Computed values

1. K₃FrBr₄ (Cmmm): HISS+SOC (remark: without LO-TO splitting) highest phonon wavenumber at q = 0 (without LO–TO splitting) 127 cm-1
2. HfCdN₂ (R-3m): PET-OMat-S (machine-learned potential) (remark: without LO-TO splitting) highest phonon wavenumber at q = 0 (without LO–TO splitting) 709 cm-1
3. AuCd2AlSe4 (I-42m), on the lattice of AgCd2AlSe4: HSE (remark: without LO-TO splitting) highest phonon wavenumber at q = 0 (without LO–TO splitting) 341 cm-1
4. Ag₂SrS₂ (P-3m1): r²SCAN (remark: without LO-TO splitting) highest phonon wavenumber at q = 0 (without LO–TO splitting) 258 cm-1
5. ScYO₄ (Cm), pressure: 9 GPa: HSE (remark: without LO-TO splitting) highest phonon wavenumber at q = 0 (without LO–TO splitting) 1043 cm-1
6. Mg₂Ni₃W (P4/mmm): SevenNet-0 (machine-learned potential) (remark: doubtful: it relaxed to a cell whose proportions differ from the given one's by over 8%; without LO-TO splitting) highest phonon wavenumber at q = 0 (without LO–TO splitting) 281 cm-1
7. PdY (Cmcm): GGA-PBEsol (remark: without LO-TO splitting) highest phonon wavenumber at q = 0 (without LO–TO splitting) 173 cm-1
8. CdHgS₂ (Cm): r²SCAN (remark: without LO-TO splitting) highest phonon wavenumber at q = 0 (without LO–TO splitting) 292 cm-1
9. Mg₂SiO₄ (magnesium orthosilicate) (I-42d), pressure: 3 GPa: r2SCAN+D3(BJ)-ATM (remark: without LO-TO splitting) highest phonon wavenumber at q = 0 (without LO–TO splitting) 975 cm-1; vs lab value: Mg2SiO4 (Fd-3m) at ambient pressure: highest zone-centre phonon 834 cm⁻¹ (Raman)
10. CaCu3B2 (P6/mmm): SevenNet-l3i5 (machine-learned potential) (remark: without LO-TO splitting) highest phonon wavenumber at q = 0 (without LO–TO splitting) 449 cm-1
11. PtNb (P2/m): HSE (remark: without LO-TO splitting) highest phonon wavenumber at q = 0 (without LO–TO splitting) 230 cm-1
12. VSi₂ (vanadium disilicide) (Fddd), keeping the TiSi₂ lattice: HSE (remark: without LO-TO splitting) highest phonon wavenumber at q = 0 (without LO–TO splitting) 431 cm-1
13. Ba3LaO4 (C2/m), -4.5% biaxial strain in the (001) plane: GGA-PBEsol (remark: without LO-TO splitting) highest phonon wavenumber at q = 0 (without LO–TO splitting) 398 cm-1
14. Mo₂W₂S₇Se (P3m1), (0001) plane strained biaxially by -1.5%: rVV10 (remark: without LO-TO splitting) highest phonon wavenumber at q = 0 (without LO–TO splitting) 449 cm-1
15. AgCd₅ (P-6m2): PET-OMAD-S (machine-learned potential) (remark: without LO-TO splitting) highest phonon wavenumber at q = 0 (without LO–TO splitting) 155 cm-1
16. ZnCaBaP₂ (Cmc2₁): r²SCAN (remark: without LO-TO splitting) highest phonon wavenumber at q = 0 (without LO–TO splitting) 291 cm-1